Calculated properties

| compound | symmetry | system | functional | result | measured |
|---|---|---|---|---|---|
| LiLa2In3 | Fmmm | - | DFT-r2SCAN | E_form -0.6 eV/atom | - |
| LaCu2InO5 | Pc | - | DFT-r2SCAN | E_form -1.8 eV/atom | - |
| orthorhombic perovskite SrTcO3 | Pnma | - | DFT-HSE06 | maximum local magnetic moment 1.61 μ_B; saturation magnetic polarisation Js 0.00 T; energy of the lowest non-ferromagnetic order relative to the ferromagnetic state -298 meV per magnetic atom | ordered moment = 1.9 μB (perovskite, powder, for Tc, earlier experiment) |
| Nb4Mn5Ge3 | C2/m | - | DFT-r2SCAN | maximum local magnetic moment 2.85 μ_B; saturation magnetic polarisation Js 0.00 T; spin polarization ratio at the Fermi energy (absolute value) 0.00 %; energy of the lowest non-ferromagnetic order relative to the ferromagnetic state -97 meV per magnetic atom | - |
| TcAs4 | P-1 | - | DFT-HSE06 | negative of the reaction energy for O2 uptake 3.94 eV per molecule; first-step gravimetric O2 capacity 15.1 % | - |
| Ga2TaTe5 | P21/m | - | r2SCAN+rVV10 | E_form -0.3 eV/atom | - |
| K2ZnTe2 | Ibam | - | r2SCAN+rVV10 | E_form -1.0 eV/atom | - |
| BiRh3S6 | P2/c | - | r2SCAN+rVV10 | E_form -0.5 eV/atom | - |
| AlReO4 | I41md | - | DFT-r2SCAN | maximum local magnetic moment 0.95 μ_B; saturation magnetic polarisation Js 0.00 T; energy of the lowest non-ferromagnetic order relative to the ferromagnetic state -5 meV per magnetic atom | - |
| Li2Si | I4/mmm | - | DFT-r2SCAN | volume 15 Å³/atom | - |
| Pt3P2 | Cmcm | NSP calculation | DFT-r2SCAN | calculated density 12.50 g/cc; cohesive energy per atom 5.20 eV/atom; electronic DOS g(EF) 0.313 per eV per atom | - |
| Li5NiO4 | Pmmn | - | r2SCAN+U | maximum local magnetic moment 1.88 μ_B; saturation magnetic polarisation Js 0.00 T; energy of the lowest non-ferromagnetic order relative to the ferromagnetic state -3.4 meV per magnetic atom | - |